crystal; symmetry; case; lab value; theory; remark; calculated smallest direct gap [eV]
TiSiO₄; No. 109; fixed GeSiO₄ cell; -; r2SCAN; -; 2.169
CaMg2N2; P-3m1; -; band gap 3.2 eV (trigonal P-3m1, powder, 300 K, diffuse reflectance); WC; -; 2.000
LaAs₂AlO₆; No. 146; at 7.5 GPa; -; PBEsol; -; 3.271
SiSe2; P6222; -; -; LDA; -; 0.938
Zn₂HgCdTe₄; No. 82; -; -; HSE06@PBE; -; 1.348
ScSbSeTe₂; -; 2D slab, biaxial strain ε∥ = +2.4%; -; PBEsol; -; 0.847
PbGeSi14; P-42m; +1.6% uniaxial strain along [001]; -; HSE06; -; 0.548
marcasite-type RuAs₂; No. 58; +0.5% uniaxial strain parallel to [010]; -; WC; -; 0.755
NbAlO₄; No. 60; (001) biaxial strain, ε = +1.2%; -; r2SCAN; -; 3.306
CdZnSnO4; Imma; -3% uniaxial strain along [100]; -; LDA; -; 0.499
ZrTiSr₂O₆; No. 123; -; -; TPSS; -; 2.538
InBaAs; No. 156; -; -; HSE06@PBE; -; 1.231
SnCdO2; Cm; on the lattice of SnGeO2; -; PBE0@PBE; -; 3.088
Sc₆BN₇; No. 12; -; -; HSE06; doubtful: the step to a band edge, which was taken from another method's bands, may not hold here; 1.723
InLiCs₂Br₆; No. 225; -; -; HSE06; -; 2.695
HfTiS4; -; sheet; -; PBEsol; -; 0.427
TiGe; No. 216; -; -; HSE06; -; 0.579
marcasite FeS2; Pnnm; -; -; HSE06; -; 2.746
GaGe₂SbS₅; -; 2D slab; -; r2SCAN; -; 0.881
ScYO₃; No. 148; -; -; TPSS; -; 4.818
CdS; No. 194; at 3 GPa; CdS (wurtzite, P63mc) at ambient pressure: band gap 2.5 eV (bulk); PBE0; -; 2.189
HfZr3O8; I4/mmm; -; -; HSE06; -; 5.030
GaAl3O6; R-3; +2% biaxial strain in the (0001) plane; GaAl3O6 (alloy, R-3c): band gap 7.88 eV (film, XPS energy-loss onset); PBE; -; 4.432
Mo4S3Se4Te; Pm; -0.5% uniaxial strain along [010]; -; GFN1-xTB (tight binding); doubtful: it relaxed to a cell whose proportions differ from the given one's by over 8%; 1.171